Ba2AgAuO4 in C2/m; r²SCAN; mass density: 7.436 g/cc; mean nearest-neighbour distance: 2.188 Å; unit-cell parameter a: 7.365 Å; b-axis length: 10.17 Å; length of lattice vector c: 3.838 Å; lattice angle β of the conventional cell: 90.18 °
AlIr3Ti2 in No. 123; HISS; density of states within about 0.2 eV of the Fermi energy: 0.311 states/eV per atom
ordered Ba0.25Ca0.75Se in No. 123, at 4 GPa; PBEsol (remark: without LO-TO splitting); maximum zone-center phonon frequency (no LO-TO splitting): 254 cm^-1
Ge4IrPt in No. 123; SCAN; density of states within about 0.2 eV of the Fermi energy: 0.219 states/eV per atom
O6PbSnTi2 in No. 99; r²SCAN; volume: 13.3 Å3/atom
CdF6SrZn in No. 149, +1% biaxial strain in the (0001) plane; r²SCAN; unit-cell parameter a: 5.618 Å; length of lattice vector c: 5.073 Å; mass density: 4.544 g/cc; mean nearest-neighbour distance: 2.108 Å; minimum distance from F to its nearest neighbors: 2.043 Å; largest F–ligand distance in the first coordination shell: 2.446 Å
CsKNa2Te2 in No. 164; TM; formation energy from the elements: -1.04 eV per atom
Cd4SSe4Zn in No. 44; vdW-DF3-opt1; calculated minimum direct band gap: 0.450 eV
InSb3N2As2 in P3m1; HSE06; calculated minimum direct band gap: 0.850 eV; hole effective mass mh* harmonically averaged over directions: 0.208 m_e
Ga3LaZn2 in No. 191; MACE-MPA-0 (machine-learned potential); elastic stiffness c44: 25.94 GPa; Hill-averaged Poisson ratio: 0.324; speed of sound (longitudinal, polycrystalline): 3.870 km s⁻¹; transverse elastic wave velocity in the polycrystal: 1.974 km s⁻¹; Debye characteristic temperature from elastic data: 245.2 K
CoKO2 in No. 129; HSE06 (remark: not the ground state); volume: 14.5 Å3/atom; vs experiment: volume 14.36 Å³/atom (diffraction)
PbSe2Sr in No. 166; PET-OMat-S (machine-learned potential); formation energy from the elements: -1.30 eV per atom
PdPtSTe3 in No. 156; BEEF-vdW; volume: 24.2 Å3/atom
RuGa2 in Fddd, +2.25% biaxial strain in the (001) plane; MACE-MPA-0 (machine-learned potential); volume: 14.9 Å3/atom
MnAl in Pm-3m, -1.6% biaxial strain in the (110) plane; PBEsol (remark: without LO-TO splitting); maximum zone-center phonon frequency (no LO-TO splitting): 380 cm^-1
Ag4K3RbSe4 in No. 107; PET-MAD-S 1.6 (machine-learned potential); transverse elastic wave velocity in the polycrystal: 1.688 km s⁻¹; Debye characteristic temperature from elastic data: 187.4 K